Simulation summary

EuIn₂Si₂ (P4mm), uniaxially strained by -1.2% along [001] by GGA-PBEsol -> atomic volume 27.1 A^3/atom
AgLi2Sb (Fm-3m) by SCAN -> atomic volume 17.1 A^3/atom; vs measured: AgLi2Sb (F-43m): volume 17.83 Å³/atom (diffraction)